First-principles data

* sulvanite-type copper tantalum sulfide: rSCAN theoretical minimum direct band gap 2.517 eV
* rhombohedral sodium silver chloride NaAgCl₂ (space group R3m): HSE06@PBE theoretical minimum direct band gap 3.540 eV
* trigonal ordered Na₀.₇₅Li₀.₂₅S (space group P-3m1), +2.4% biaxial strain in the (0001) plane, other dimensions held: HSE06@PBE theoretical minimum direct band gap 2.480 eV
* orthorhombic hafnium orthosilicate (space group Cmmm): PBEsol theoretical minimum direct band gap 1.745 eV
* monoclinic copper indium aluminum oxide Cu₂InAlO₄ (space group P2/m): GW (G0W0@PBE) theoretical minimum direct band gap 2.395 eV
* In4Ga3BN8 (space group Pm): RPBE theoretical minimum direct band gap 0.360 eV
* tetragonal ordered Ga₀.₈₇₅Al₀.₁₂₅N (space group P-4m2): TPSS theoretical minimum direct band gap 1.909 eV
* CuAu-ordered GaP₀.₅As₀.₅: RPBE+D3+SOC theoretical minimum direct band gap 0.962 eV; vs measured: GaP0.5As0.5 (alloy, F-43m): smallest direct gap = 2.04 eV (polycrystal, 1e+17 carriers per cm³, 300 K, electroreflectance)
* trigonal Bi₂GeSb₂Te₇ (space group P3m1), -2.4% biaxial strain in the (0001) plane, other dimensions held: PBE0@PBE (remark: doubtful: the step to a band edge, which was taken from another method's bands, may not hold here) theoretical minimum direct band gap 0.863 eV
* orthorhombic cadmium zinc telluride Cd₂ZnTe₃ (space group Imm2), -0.75% uniaxial strain along [001]: r2SCAN theoretical minimum direct band gap 1.298 eV
* tetragonal Ca₂O₆SiTi (space group P4/mmm): PBEsol theoretical minimum direct band gap 2.261 eV
* trigonal ClNPbZn (space group P3m1), -3% biaxial strain in the (0001) plane: rev-vdW-DF2 theoretical minimum direct band gap 1.714 eV
* cubic BaTiO3 (space group Pm-3m): GW (G0W0@LDA) theoretical minimum direct band gap 3.272 eV; vs measured: band gap = 3.41 eV (thermal gap from high-temperature equilibrium conductivity (above 600 C), conductivity minimum vs PO2)
* argutite (germanium oxide), +1.5% shear strain between [110] and [001]: HSEsol theoretical minimum direct band gap 3.040 eV; vs measured: unstrained GeO2 (rutile, P42/mnm): band gap = 4.6 eV
* cubic ordered Ga₀.₇₅Al₀.₂₅N (space group P-43m), -0.5% uniaxial strain along [111]: PBE+SOC theoretical minimum direct band gap 2.232 eV; vs measured: Ga0.75Al0.25N (alloy, P63mc): band gap = 3.95 eV (film, 106 nm, 300 K, spectroscopic ellipsometry)
* orthorhombic ordered Sc₀.₅In₀.₅N (space group Pmn2₁), +2.4% uniaxial strain along [001], other dimensions held: PBEsol theoretical minimum direct band gap 1.465 eV
* trigonal ordered LiCl₀.₅I₀.₅ (space group P3m1): PBE0 theoretical minimum direct band gap 5.569 eV
* orthorhombic lead zirconium oxide (space group Amm2), +1% uniaxial strain along [010]: GLLB-SC theoretical minimum direct band gap 5.040 eV
* tetragonal Br₃Cl₃Cs₂Pb₂ (space group P4mm), at 0.5 GPa: HSE06@PBE theoretical minimum direct band gap 2.634 eV; vs measured: CsPbBr1.5Cl1.5 (alloy, Pnma) at ambient pressure: band gap = 2.6 eV (diffuse reflectance)
* tetragonal Ge₂MgO₇Sr₂ (space group P-42₁m), +1% uniaxial strain along [001], other dimensions held: PBEsol theoretical minimum direct band gap 3.704 eV
* trigonal ordered In₀.₂₅Al₀.₇₅N (space group P3m1), at 4 GPa: GW (G0W0@PBE) theoretical minimum direct band gap 2.657 eV
* CdMgSSe (space group P3m1), +1.5% biaxial strain in the (0001) plane: PBE theoretical minimum direct band gap 1.538 eV
* rhombohedral GeO₄Zn₃ (space group R3m): HSE06 theoretical minimum direct band gap 2.068 eV
* gallium(II) telluride, sheet: GLLB-SC theoretical minimum direct band gap 2.563 eV